compound  space group  system  theory  calculated direct gap E_g,dir [eV]  lab value
ZrSiC2  #186  +1.5% biaxial strain parallel to (0001)  PBE0  2.337  -
WMoS4  P-6m2  +2.4% uniaxial strain along [11-20], other dimensions held  LDA  1.429  unstrained WMoS4 (alloy, P63/mmc): smallest direct gap 1.85 eV (photoluminescence)
ordered KTa0.5Nb0.5O3  #6  -  PBE  2.231  -
Al7As4Sb3  #160  biaxially strained by +1% in the (0001) plane, cell otherwise fixed  PBE  0.432  -
Sr3Zr2HfO9  P-3m1  -  PBE  3.648  -
cubic perovskite SnPbO3  -  using the CaSnO3 cell parameters  GLLB-SC  4.711  unstrained SnPbO3 (Fd-3m): band gap 2.8 eV (powder, UV-vis diffuse reflectance)
Na2SnWO6 (sodium tin tungsten oxide)  #148  +0.75% biaxial strain parallel to (0001)  HSE06@PBE  4.818  -
ordered MgS0.75Te0.25  #6  -  PW91  2.183  -
LiHF2  #166  -  GW (G0W0 from PBE)  12.45  -
ordered Hf0.5Zr0.5SSe  #6  uniaxially strained by +2.4% along [010]  HSE06@PBE  1.475  -
Pb3ZrTi2O9 (lead zirconium titanium oxide)  #25  -  HSE03  3.474  -
ZrSiO4  #65  -  GLLB-SC  3.952  -
ordered Sn0.5GeSi1.5N4  #6  +2.4% biaxial strain parallel to (001)  LDA  2.388  -
4H-GaSe  -  -  RPBE+D3  0.784  GaSe (P63mc): band gap 3.5 eV (film, 1 layer, 77 K, scanning tunnelling spectroscopy)
ordered W0.5Mo0.5SeTe  #187  -  PBEsol0  2.003  -
ScGa3O6 (scandium gallium oxide)  #8  -  PBE  2.499  -